DFT (PBEsol) run on Sr2MnFeO6 (P4/mmm), -0.75% biaxial strain in the (001) plane finished: lattice constant a = 3.765 Å, lattice constant c = 7.638 Å, density = 5.860 g/cm³, mean distance to the nearest neighbour = 2.043 Å, shortest distance from O to its first shell of neighbours = 1.882 Å, longest distance from O to its first shell of neighbours = 1.913 Å
PW91 run on In3ScO6 (R32) finished: calculated band gap = 2.26 eV
SevenNet-0+D3(BJ) (machine-learned potential) run on AsSbSTe2 (R3m) finished: formation energy = -0.14 eV per atom
DFT (PBEsol) run on ordered HfSi0.75Ge0.25 (P2/m) finished: volume = 17.3 Å³ per atom
DFT (PBEsol) run on Ba2PrSbO6 (Fm-3m), under biaxial strain of +2.4% in the (110) plane finished: net magnetic moment = 0.20 μB per atom
HSE06@PBE run on InGaP2 (P3m1), -1.6% biaxial strain in the (0001) plane finished: calculated band gap = 1.30 eV [experiment: InGaP2 (phase not stated): band gap 1.83 eV (p-type layer in tandem cell)]
r²SCAN+D3(BJ) run on I-AuBr (I4_1/amd) finished: volume = 27.9 Å³ per atom [experiment: volume 27.85 Å³/atom (diffraction)]
DFT (r2SCAN) run on Ag (Fm-3m), at 3 GPa finished: density of states within about 0.2 eV of the Fermi level = 0.253 states/eV per atom, mean Fermi velocity = 14.86 10⁵ m/s
PET-OMAD-S (machine-learned potential) run on spinel CdAl2Se4 finished: volume = 22.6 Å³ per atom [experiment: CdAl2Se4 (I-4): volume 25.20 Å³/atom (diffraction)]
DFT (PBEsol) run on InB2N2Sb (Cm) finished: calculated band gap = 0.00 eV
SevenNet-0 (machine-learned potential) run on Si5C3Ge2 (I-4m2), under biaxial strain of +1.5% in the (001) plane (remark: doubtful: it relaxed to a cell whose proportions differ from the given one's by over 8%) finished: volume = 14.2 Å³ per atom
optB88-vdW run on cubic SrSnO3 finished: mean electron effective mass = 0.16 electron masses
hybrid DFT (HSE06) run on ordered Si0.5Ge0.5 (Cm), under biaxial strain of +3% in the (001) plane finished: calculated smallest direct gap = 0.878 eV
PBE+U run on Ag4CrO4 (Cmcm) finished: net magnetic moment = 0.19 μB per atom
DFT (PBEsol) run on P3Sb (Pm) finished: density of states within about 0.2 eV of the Fermi level = 0.210 states/eV per atom
DFT (PBE) run on ordered Ga0.5AlIn0.5O3 (Cm), under biaxial strain of +1% in the (001) plane finished: lattice constant a = 12.38 Å, lattice constant b = 3.085 Å, lattice constant c = 6.017 Å, density = 5.012 g/cm³, mean distance to the nearest neighbour = 1.894 Å, shortest distance from Al to its first shell of neighbours = 1.794 Å